DFT results

At the LDA level, Ni4Hg3Sn3 in P2/m, no. 10 (ε_biax = -0.75% in the (001) plane) shows a cell volume per atom of 17 A^3/atom.
According to PET-OMAD-S (machine-learned potential), Pd2PtCo3O6 in C2/m, no. 12 has a cell volume per atom of 10 A^3/atom.
At the PW91 level, SrZrO3 in Amm2 (remark: doubtful: it includes the strain energy of another functional's geometry) shows a formation energy from the elements of -3.3 eV per atom. Experimentally, SrZrO3 (Pnma) has a formation enthalpy of -1778.2 kJ/mol, or -3.686 eV/atom (298 K).
At the LDA level, TaNbTe5 in Pm, no. 6 shows a density of states N(E) averaged over approximately EF ± 0.2 eV of 0.777 states/eV per atom.
According to SevenNet-0 (machine-learned potential), Ir2PtNiSi4 in Pm has a softest optical mode frequency at q = 0 (negative if unstable) of 56.89 1/cm.
According to PBEsol, BeZnSeTe in P3m1, no. 156 (ε_biax = +1.5% in the (0001) plane) has a lattice parameter along the a axis of 4.016 Å, a unit-cell edge length c of 6.533 Å, a density of 5.113 g/cc, a mean nearest-neighbour distance of 2.413 Å, a minimum first-shell coordination distance d_min of Te of 2.432 Å and a distance from tellurium to the furthest atom in its first coordination sphere of 2.552 Å.
According to PBE, 4H-SiC in P63mc (+1.2% biaxial strain in the (0001) plane) has a cell volume per atom of 11 A^3/atom. In experiments on unstrained SiC (R3m), the volume is 10.33 Å³/atom (diffraction).
At the PBE+D3(BJ) level, BiSb3Te6 in Cm, no. 8 (ε_biax = +1% in the (100) plane) shows a lattice parameter along the a axis of 15.10 Å, a unit-cell parameter b of 4.301 Å, a unit-cell edge length c of 9.767 Å, a density of 7.043 g/cc, a mean nearest-neighbour distance of 2.914 Å and a minimum first-shell coordination distance d_min of Sb of 2.873 Å.
At the r²SCAN level, ZnSnO3 in Cm, no. 8 (remark: doubtful: so small a gap may close between the k-points) shows a theoretical bandgap of 0.0 eV. In the lab, ZnSnO3 (phase not stated) shows a band gap of 3.5 eV (1e+20 carriers per cm³).
According to PBE, Ti4TaC5 in R-3m, no. 166 has a cell volume per atom of 10 A^3/atom.
According to r²SCAN, NbWCr2N2 in P4/nmm, no. 129 (ε_biax = -1.5% in the (100) plane) has a density of states N(E) averaged over approximately EF ± 0.4 eV of 0.380 states/eV per atom, a strain energy per atom of 8.565 meV/atom and an average in-plane stress (tensile positive) of -8.673 GPa.
At the MACE-MPA-0 (machine-learned potential) level, cubic CsPbF3 in Pm-3m, no. 221 (ε_biax = +2% in the (001) plane) (remark: without LO-TO splitting) shows an ω_max(Γ) of 149 1/cm.